DFT results

PtCu5 [#10] by DFT (r2SCAN) => bulk modulus 179 GPa
GaAl4P2As3 [I-4m2] by PBEsol+D3(BJ) => volume 21.7 Å³/atom
HgMg3Se2Te2 [R3m] by AK13 => hole mass (harmonic mean over directions) 0.410 m_e
La2NBi [#129] by rev-vdW-DF2 => density of states within about 0.2 eV of the Fermi level 0.150 states/eV per atom
BaAg2P2 [I4/mmm] by DFT (r2SCAN) => density 6.458 g/cm³, mean distance to the nearest neighbour 2.672 Å, lattice constant a 4.526 Å, lattice constant c 10.42 Å, mean distance from the Ag site to its 4 nearest neighbours 2.694 Å
RhNi3Cu3Al [#160] by mBEEF => density of states within about 0.2 eV of the Fermi level 0.730 states/eV per atom
In4B3P7 [#44] by r2SCAN+rVV10 => hole mass (harmonic mean over directions) 0.206 m_e
Mo4GeC2P [#187] by PET-OMat-S (machine-learned potential) => elastic constant C44 120.4 GPa, Poisson's ratio (Hill average) 0.309, longitudinal speed of sound in a polycrystal 6.364 km/s, transverse speed of sound in a polycrystal 3.345 km/s, elastic Debye temperature 473.3 K
TaV2Mo3 [#139] by hybrid DFT (HSE06) => volume 14.9 Å³/atom
Co4Pd3 [C2/m], no spin by DFT-PBEsol => density of states within about 0.2 eV of the Fermi level 2.696 states/eV per atom
Mg5Ag3 [#65] by LAK => density of states within about 0.2 eV of the Fermi level 0.260 states/eV per atom
CaPbP2O8 [C2/c], on the lattice of CaGeP2O8 by DFT-PBEsol => median energy of the optical transitions 9.745 eV
Bi2AsTe [#166] by DFT (r2SCAN) => computed band gap 0.00 eV
C9H5N [#2], (001)-plane biaxial strain: +0.75% by r2SCANh => computed smallest direct gap 3.760 eV
antimony telluride [#43] by DFT-PBEsol => volume 32.0 Å³/atom [measured: Sb2Te3 (R-3m): volume = 31.97 Å³/atom (302 K, diffraction)]
alpha2-trititanium aluminide, strained +1.8% in shear between [1-100] and [0001] by DFT (r2SCAN) => energy relative to the unstrained cell 1.146 meV/atom, shear stress 1.232 GPa